Computed values

crystal, space group, case, functional, remark, formation energy per atom [eV/atom], experiment
CrAs, Pnma, -, r2SCANh, -, -0.44, -
orthorhombic SiS2, "Ibam, orthorhombic", based on the r²SCAN-rVV10 crystal structure, RPA, -, -0.78, "formation enthalpy -250 kJ/mol (298 K, thermochemical tables)"
SbSBr, "Pnma, orthorhombic", -, MS2, -, -0.46, -
yttrium gallium oxide Y3Ga5O12, "Ia-3d, cubic", -, DFT-HSE06, -, -2.67, -
sanbornite (BaSi2O5), -, -, r2SCAN0, -, -3.24, formation enthalpy -609 kcal/mol (298 K)
aragonite CaCO3, Pnma, -, BLYP, -, -2.29, formation enthalpy -2.502 eV/atom (orthorhombic)
orpiment (As2S3), P21/c, -, PBE0, -, -0.16, "formation enthalpy -96.2 kJ/mol (orpiment, 298.15 K)"
lithium zinc germanide Li2ZnGe, "F-43m, cubic", -, DFT-HSE06, -, -0.36, -
LaCuOSe, "P4/nmm, tetragonal", -, DFT (LDA), -, -2.16, -
LiClO4, "Pnma, orthorhombic", -, DFT-HSE06, -, -0.56, formation enthalpy -382.2 kJ/mol (298 K)
nickel boride Ni2B, "I4/mcm, tetragonal", -, optB88-vdW, -, -0.24, "formation enthalpy -63.8 kJ/mol (tetragonal, 298 K)"
zirconium chloride ZrCl3, "P6_3/mcm, hexagonal", -, vdW-DF-cx, -, -1.93, "ZrCl3 (phase not stated): formation enthalpy -719.6 kJ/mol, or -1.865 eV/atom"
AsI3, "R-3, rhombohedral", -, r2SCAN0, -, -0.22, formation enthalpy -58 kJ/mol (298 K)
Cs2AgBiBr6 double perovskite, -, -, optB86b-vdW, -, -1.16, -
rutile-type CrO2, -, -, r2SCAN0, -, -2.01, formation enthalpy -582.8 kJ/mol (298 K)
alpha-LiFePO4, -, -, B3LYP, -, -2.33, "formation enthalpy -1616 kJ/mol, or -2.393 eV/atom (triphylite, 298 K)"
La-Ni compound La3Ni, "Pnma, orthorhombic", -, r2SCAN+D3, -, -0.16, formation enthalpy -52.1 kJ/mol
cubic SrCl2, -, -, r2SCAN-L, -, -2.76, "formation enthalpy -828.9 kJ/mol (cubic, 298 K)"
cesium vanadium oxide CsVO3, "Pbcm, orthorhombic", -, r2SCAN+D4, -, -2.58, -
Be2(BO3)(OH), Pbca, -, revPBE, -, -2.23, -
Mn5Si3-type Y5Si3, -, -, "PET-MAD (a learned potential that was trained on r2SCAN), at its own relaxed structure and not DFT's", -, -0.80, -
cerium boride CeB6, "Pm-3m, cubic", -, RPBE, -, -0.52, formation enthalpy -351.46 kJ/mol (298 K)
chalcopyrite CdSiAs2, I-42d, -, DFT (LDA), -, -0.11, formation enthalpy -0.193 eV/atom
rhombohedral BiI3, -, -, revPBE, it relaxed far from the starting structure, -0.50, formation enthalpy -150 kJ/mol (298 K)
zinc-blende HgSe, -, -, vdW-DF3-opt2, -, -0.14, formation enthalpy -10.35 kcal/mol (298 K)
Hf-Au compound Hf2Au, "I4/mmm, tetragonal", -, revPBE+D3, -, -0.43, -
tetragonal KCuF3, "I4/mcm, tetragonal", -, BLYP, -, -2.21, -
inverse Heusler Fe2CoSi, -, -, HSE06+D3, -, -0.29, -
LiBH4, "Pnma, orthorhombic", -, BEEF-vdW, -, -0.33, "formation enthalpy -44.6 kcal/mol (single crystal, 298 K)"
K3SmAs2S8, "C2/c, monoclinic", -, r2SCAN+rVV10, -, -1.09, -
iodargyrite (AgI), -, -, HSE06+D3, -, -0.27, formation enthalpy -14.9 kcal/mol (hexagonal)
B1 ScN, -, -, revPBE+D3, -, -2.08, formation enthalpy -75 kcal/mol (298 K)